Crystal	Space group	System	observed	Theory	Remark	Average volume per atom [A^3/atom]
Ti5ZnGa2	I4/mmm, no. 139	-	-	PBEsol	-	15.4
GaSF	P3m1	at 0.5 GPa	-	r²SCAN+D3(BJ)	-	18.9
MgTaPd6	P4/mmm, no. 123	-	-	BLYP	-	16.5
MnAlB	Cmmm	-	-	SG4	-	10.8
ZnGeP2	Fdd2, no. 43	-	ZnGeP2 (I-42d): volume 20.05 Å³/atom (diffraction)	PBEsol	-	19.8
MgCu2-type ScNi2	-	-	volume 13.72 Å³/atom (diffraction)	HSE06	-	13.5
RuF2I2	Cmmm, no. 65	-	-	rVV10	not the ground state	21.4
Cr7Te8	C2/m	-	-	MACE-MPA-0 (machine-learned potential)	-	24.1
Sn2Pb3Si3	Amm2, no. 38	ε_biax = -1.5% in the (001) plane	-	PBEsol	-	30.4
ZnGeSi2N4	I-4, no. 82	-	-	PBEsol	-	11.2
PtLi8	I4/mmm, no. 139	-	-	r2SCAN	doubtful	16.9
Cr2Ir	Fd-3m	+1% biaxial strain in the (001) plane	-	PET-OMAD-S (machine-learned potential)	-	12.1
K4In4As3P	P1, no. 1	-	-	r2SCAN	-	30.7
Ru3GaC	Pm-3m, no. 221	-	-	SOGGA	-	12.5
Ba2Zn7Sn	P-4m2, no. 115	-	-	r2SCAN	-	22.7
C6H6N2OS2	P21	at 1 GPa	C6H6N2OS2 (P21) at ambient pressure: volume 11.79 Å³/atom (203 K, diffraction)	r²SCAN+D3(BJ)	-	10.5